First-principles data

Compound, Space group, experiment, Theory, Remark, Volume [Å³/atom]
TiNbPt6, P4/mmm, -, DFT (r2SCAN), -, 15.4
ReCr₂O₆, P4₂/mnm, volume 10.22 Å³/atom (diffraction), CHGNet 0.3.0 (machine-learned potential), -, 10.8
Ag₁₀AlCd, C2/m, -, DFT (r2SCAN), -, 17.3
VAu, P2₁/m, -, DFT-PBEsol, -, 15.3
CdHg₃S₂TeSe, Amm2, -, r2SCANh, -, 28.9
MgCd₃Zn₂Te₂Se₄, Cm, -, DFT-PBEsol, -, 27.8
La₃NiSn, P6₃/mmc, -, MACE-MPA-0 (machine-learned potential), -, 28.2
Mg2CuF8, C2/m, -, DFT-PBEsol, -, 11.0
Zr₂TaTiO₈, C222, -, DFT-PBEsol, -, 13.3
AgCu2AsS4, Fmm2, -, DFT-PBEsol, -, 19.1
LaY₂Ga₆, R3̄m, -, DFT (r2SCAN), -, 21.9
RbAgO₂, Cmcm, -, r2SCAN+rVV10, doubtful: it relaxed to a cell whose proportions differ from the given one's by over 8%, 20.2
TiV2WN2, Imm2, -, DFT (r2SCAN), -, 11.4
Ta₂TiNb₃Pt₂, C2, -, DFT (r2SCAN), -, 17.0
Mn5Fe3Co4Sn2Si2, I-42m, -, PET-OMat-S (machine-learned potential), -, 12.2
scheelite lutetium orthovanadate, -, "LuVO4 (I41/amd): volume 12.80 Å³/atom (298 K, diffraction)", CHGNet 0.3.0 (machine-learned potential), -, 11.6
Ir₂Rh₃Pt₂, C2/m, -, PET-OMAD-S (machine-learned potential), -, 14.0
HgZnTe2, I-42d, -, DFT-PBEsol, -, 30.9
V2MoWO10, P-4, -, DFT-PBEsol, -, 13.7
IrPd₅, P6̄m2, -, DFT-PBEsol, -, 14.5
Ba₂GeP₂, P2₁/c, -, PET-MAD-S 1.6 (machine-learned potential), -, 29.9
ordered Hg₀.₂₅Zn₀.₇₅Te, Cm, -, MACE-MPA-0 (machine-learned potential), -, 31.5
Al₆P₅Sb, C2, -, MACE-MPA-0+D3(BJ) (machine-learned potential), -, 21.3
Sr3GeN3, R-3, -, DFT (r2SCAN), -, 19.0
LiVF4, Cmmm, -, DFT (r2SCAN), -, 10.7
Sr₂RhAuC, P4/mmm, -, GAM, -, 24.5
Rb₂ScAlF₄Cl₄, I4/mmm, -, DFT (r2SCAN), -, 21.1
Ta₂WTiC₄, I4̄m2, -, PET-MAD-S 1.6 (machine-learned potential), -, 10.7
MgIn₂AlSn₂, Ibam, -, r2SCAN+rVV10, -, 24.7
ordered GaAs₀.₈Sb₀.₂, I4̄, -, PET-OMat-S+D3(BJ) (machine-learned potential), -, 24.0
Cs₂CaICl₃, Immm, -, PET-MAD-S 1.6 (machine-learned potential), -, 41.1
K₂IrCl₂Br₄, C2/m, -, SevenNet-0 (machine-learned potential), -, 31.7